Compound; Symmetry; System; Method; Remark; Result; experimental value
HfTiAg3; P4mm; -; SCAN+rVV10; -; net magnetic moment μ 0.1 μB/atom; -
ordered Ba0.5Ca0.5AgAs; P-3m1, #164; +0.75% uniaxial strain along [11-20]; AM05; doubtful: the gap is so narrow that the bands may be crossed or inverted; theoretical band gap 0.0 eV; -
La3Au3Bi2AsH3; R3, #146; -; PET-MAD-S 1.6 (machine-learned potential); -; "isotropic shear modulus μ (Hill approximation) 28.57 GPa; isotropic Young's modulus in the Voigt–Reuss–Hill (VRH) scheme 73.79 GPa; elastic stiffness c11 105.7 GPa; elastic stiffness c12 38.39 GPa; elastic stiffness c13 39.61 GPa; elastic stiffness c33 86.58 GPa"; -
TaMnIr2; Pmmm, #47; -; DFT (PBEsol); not the ground state; V/N 14 Å3/atom; -
ZrCo5; F-43m, #216; -3.6% uniaxial strain along [111]; SevenNet-l3i5 (machine-learned potential); -; V/N 13 Å3/atom; -
In5Te6; C2/m, #12; -4.5% biaxial strain in the (010) plane; r²SCAN+rVV10+SOC; -; V/N 29 Å3/atom; -
SnS2; R-3m, #166; +1% biaxial strain in the (10-10) plane; r²SCAN+D3(BJ); -; "energy relative to the unstrained structure 1.069 meV per atom; half-trace of the in-plane stress tensor (compression negative) 0.807 GPa"; -
MnS; P6_3mc, #186; -; DFT (r2SCAN); not the ground state; max. atomic spin moment ms 4.476 μ_B; ordered moment = 5 μB (wurtzite, for Mn)
C5H12Se4; I-4, #82; -; rVV10; -; formation energy from the elements 0.0 eV/atom; -
AuScSe2; P3m1, #156; on the lattice of AgScSe2; MGGAC; doubtful; mh* (harmonic average over directions) 0.422 m_0; -
SrPd2O6; P-31m, #162; -; DFT (PBEsol); doubtful: two programs disagree under PBEsol; formation energy from the elements -0.9 eV/atom; -
Mg2InVO6; R3, #146; -; DFT (PBEsol); -; bulk modulus B 140 GPa; -
Hf2Ni2Au; P4/mbm; -2% biaxial strain in the (100) plane; PET-OMat-S (machine-learned potential); -; V/N 16 Å3/atom; -
Sb2S2Te; I4/mmm, #139; -; SevenNet-l3i5 (machine-learned potential); -; formation energy from the elements 0.0 eV/atom; -
ordered Cs0.5Rb0.5H; P4/mmm, #123; -2.4% biaxial strain in the (110) plane; DFT (PBEsol); -; "energy relative to the unstrained structure 3.368 meV per atom; half-trace of the in-plane stress tensor (compression negative) -0.928 GPa"; -
rock salt HgO; -; started as I4/mmm; DFT (PBEsol); -; "optical reflectivity at a wavelength of 589 nm 30.54 %; refractive index at a wavelength of 589 nm 2.907; imaginary part of the refractive index at 589 nm 1.215; imaginary part of the refractive index at 193 nm 1.567"; HgO (phase not stated): refractive index = 2.37 (at 589 nm, lower of two listed values)
ZrSiTe; -; two-dimensional structure, +2% uniaxial strain along a shortest lattice vector; CHGNet 0.3.0 (machine-learned potential); without LO-TO splitting; highest Γ-point phonon frequency 293 cm^-1; -
Ga7AsSb6; I-4m2, #119; -; PET-OMAD-S (machine-learned potential); -; bulk modulus B 50 GPa; -
RuCo2GeSi2; Amm2; -; DFT (PBEsol); -; V/N 12 Å3/atom; -
Li3Zn; Fm-3m, #225; -; DFT (PBEsol); -; V/N 16 Å3/atom; -
ordered Ga0.5Al0.5P0.25Sb0.75; P1, #1; P1 order with 42% unlike pairs; DFT (r2SCAN); -; "mh* (harmonic average over directions) 0.172 m_0; energy relative to the C2 ordering 10.01 meV per atom"; -
Ti3Fe2Ag; P4/mmm; -; DFT (PBEsol); -; "elastic stiffness c33 213.7 GPa; elastic stiffness c44 68.56 GPa; ν_VRH 0.319; speed of sound (longitudinal, polycrystalline) 5.887 km s⁻¹; polycrystalline transverse sound velocity 3.038 km s⁻¹; Debye temperature from elastic constants 422.0 K"; -
Ru5Pt2Si2Ge2; P3m1, #156; at 5 GPa; SCAN; -; density of electronic states g(E) within roughly 0.4 eV on either side of the Fermi level 0.694 states/eV per atom; -
Ga; Pm-3n, #223; -; hybrid DFT (HSE06); -; theoretical band gap 0.0 eV; Ga (phase not stated): band gap = 0 eV (a metal, no gap)
Y2PdMn3Ga4; P-4m2, #115; -; DFT (r2SCAN); -; "density of electronic states g(E) within roughly 0.2 eV on either side of the Fermi level 0.531 states/eV per atom; spin polarisation near the Fermi level -3.49 %; isotropic shear modulus μ (Hill approximation) 27.35 GPa; isotropic Young's modulus in the Voigt–Reuss–Hill (VRH) scheme 74.21 GPa; elastic stiffness c11 116.2 GPa; elastic stiffness c12 55.78 GPa"; -
ZnMnAsO; P4/nmm, #129; spins parallel; WC; -; net magnetic moment μ 1.0 μB/atom; -
Cd2ZnS3; I4/mmm, #139; -; DFT (r2SCAN); -; V/N 19 Å3/atom; -
FeAuBi4; P2/m, #10; -; DFT (PBEsol); -; V/N 25 Å3/atom; -
Li2CdGeSe3Te; Cm, #8; -; DFT (r2SCAN); -; formation energy from the elements -0.8 eV/atom; -
AsSF; P21; -; HISS; -; "theoretical Eg^dir 3.465 eV; mh* (harmonic average over directions) 1.025 m_0"; -
Ca2Pb; Pnma, #62; -; DFT (r2SCAN); -; "crystal density 4.865 g/cm^3; nearest-neighbor distance averaged over all atoms 3.226 angstrom; cell parameter along the b axis 5.116 angstrom; length of lattice vector c 9.593 angstrom; average Pb-site bond length (10 nearest neighbors) 3.504 angstrom"; a = 8.072, b = 5.1, c = 9.647 Å (cell quoted from ICSD entry 58920, on the paper's own axes)
Nb2TiCrN4; Imma; -; SevenNet-l3i5 (machine-learned potential); -; "isotropic shear modulus μ (Hill approximation) 76.97 GPa; isotropic Young's modulus in the Voigt–Reuss–Hill (VRH) scheme 210.2 GPa; ν_VRH 0.365; speed of sound (longitudinal, polycrystalline) 7.175 km s⁻¹; polycrystalline transverse sound velocity 3.306 km s⁻¹; Debye temperature from elastic constants 513.5 K"; -